First-principles data

crystal, symmetry, case, method, result, measured
ferroelectric LiNbO3, R3c, -0.5% biaxial strain in the (11-20) plane, N12, cell volume per atom 10.3 Å^3/atom, "unstrained LiNbO3 (R3c): volume 10.62 Å³/atom (300 K, diffraction)"
Mg3ZnSi2O8, Cm, -, r2SCAN meta-GGA, highest zone-center phonon frequency of the computed cell 879.7 cm⁻¹, -
Ti3SnO8, P-43m, -, rigid-ion Morse (force field), cell volume per atom 10.4 Å^3/atom, -
RbBa2TaO5, Immm, biaxially strained by -0.8% in the (010) plane, DFT-LDA, computed lowest direct bandgap 3.273 eV, -